First-principles data

| formula | symmetry | case | functional | remark | result | measured |
|---|---|---|---|---|---|---|
| Nb4N5 | I4/m | (001)-oriented surface, Nb4N5 termination above Nb4N5 | r²SCAN | - | E_vac − E_F 3.18 eV | - |
| Mn0.5Fe0.5Pd | P4/mmm | substitutionally disordered alloy | r²SCAN | - | mean separation between nearest-neighbor iron atoms 2.72 Å; average first-neighbour Fe–Mn interatomic distance 2.89 Å; average first-neighbour Fe–Pd interatomic distance 2.69 Å; mean separation between nearest-neighbor manganese atoms 2.92 Å; average first-neighbour Mn–Pd interatomic distance 2.68 Å | - |
| CaNi2Al8 | Pbam | (110) surface, ending in Al over Al | r²SCAN | - | E_vac − E_F 3.69 eV | - |
| alpha-V2O5 | - | oxygen-site vacancy, 4e site at (0.25, 0.1, 0.49), most favorable growth conditions for the defect | r2SCAN+rVV10 with HSE06 band edges | further charges may be stable | midgap formation energy -0.71 eV | - |
| 2H-CuScO2 | P63/mmc | F on O's site, in the growth that favours it most | r2SCAN with HSE06 band edges | further charges may be stable | midgap formation energy 2.13 eV | - |
| MoP | P-6m2 | neutral P vacancy, P-rich | r²SCAN | - | defect formation enthalpy ΔH_f 3.18 eV | - |
| Ag2ZnSiS4 | Pmn21 | Li on Zn's site | r2SCAN with HSE06 band edges | further charges may be stable | unpaired-electron count n_unp at a net charge of 0 1; unpaired-electron count n_unp at a net charge of -1 0.00 | - |
| Hf2Zr2C3 | C2/m | (100)-oriented surface, half a plane of C termination above Zr | r²SCAN | - | vertical relaxation of surface carbon (negative towards the centre of the slab) -0.29 Å | - |
| MnPt5 | C2/m | (110)-oriented surface, Mn termination above Pt | r²SCAN | - | E_vac − E_F 4.27 eV | - |
| AuIn5Te8 | C2 | (001) surface, ending in Te over AuIn, from the bulk band edges | HSE | - | electron affinity (EA) 4.85 eV | - |
| ZnTe | - | Sb migration by the interstitial mechanism, zinc-blende, charge +1 | HSE | this method missed its lab check | migration energy barrier for 3D percolation 0.67 eV | - |
| SrNi3Ge2 | P63/mmc | (0001) surface, ending in half a plane of Sr over Ge | r²SCAN | - | E_vac − E_F 2.48 eV | - |
| Ca3NiMnO6 | R-3c | - | r2SCAN+U | - | m(Ni) -1.66 Bohr magnetons; m(Mn) 2.58 Bohr magnetons; m(O) -0.04 Bohr magnetons | ordered moment = 1.4 μB (for Ni, neutron powder diffraction), ordered moment = 2.2 μB (for Mn, neutron powder diffraction) |
| BaSr(O2)2 | C2/m | (100)-oriented surface, 2 O termination above BaSr | r²SCAN | - | direction-averaged surface stress (tensile positive) 1.3 N/m | - |
| Nd3Ni2Sn7 | Cmmm | (151)-oriented surface, Ni termination above NdSn3 | r²SCAN | - | surface energy per unit area 0.76 J/m² | - |
| Si | - | antimony-aluminum pair (Sb(Si)–Al(Si)) | r²SCAN | - | binding energy E_b ((Al(Si)-Sb(Si))[0] from Al(Si)[1-] + Sb(Si)[1+], positive = bound) 0.63 eV | - |
| TmAcWO6 | P312 | antisite thulium on the actinium sublattice | r2SCAN with HSE06 band edges | - | zero-phonon line for electron capture in charge state +1 3.58 eV; Franck-Condon shift d_FC for capture of an electron by a center of charge +1 1.51 eV; average phonon energy for electron capture in charge state +1 40 meV; lower limit on the Huang–Rhys factor for electron capture by a center of charge +1 37.8; classical barrier for nonradiative electron capture in the +1 charge state 0.71 eV; emission peak energy for radiative electron capture in charge state +1 2.07 eV | - |
| Heusler Fe2VSi | - | (100)-oriented surface, half a plane of Fe termination above VSi | r²SCAN | - | E_vac − E_F 4.21 eV | - |
| Hg2Cd2ZnSe5 | I-4m2 | selenium-site vacancy, 2c position, (x, y, z) = (0, 0.5, 0.25), growth chemical potentials minimizing the defect's E_form | r2SCAN+rVV10 with HSE06 band edges | - | defect formation energy at the valence band maximum (q = +2) -0.03 eV; defect formation energy at the valence band maximum (q = 0) 0.79 eV; defect formation energy at the valence band maximum (q = -1) 2.18 eV; defect formation energy at the valence band maximum (q = -2) 3.23 eV | - |
| L12 CrPt3 | Pm-3m | neutral Cr vacancy, Cr-rich | r²SCAN | - | defect formation enthalpy ΔH_f 1.83 eV | - |
| ZrSnTe | P4/nmm | dilute Ru solute | r²SCAN | it replaces Sn | solution enthalpy at the solid solubility limit 1.21 eV; ΔV -12.5 Å³ per solute atom | - |
| LiYbAs | Pnma | (001)-oriented surface, Li termination above As | r²SCAN | - | vertical relaxation of surface lithium (negative towards the centre of the slab) 0.82 Å | - |
| scheelite-type ZrGeO4 | - | aluminum-on-germanium substitution | HSE | further charges may be stable | (1+/2+) level relative to the valence band maximum 0.10 eV; (1+/2+) level's depth below the conduction band minimum 5.68 eV; (1-/1+) level relative to the valence band maximum 0.89 eV; (1-/1+) level's depth below the conduction band minimum 4.89 eV | - |
| V2SiO5 | Fddd | - | r2SCAN+U | - | E_f -2.75 eV per atom | - |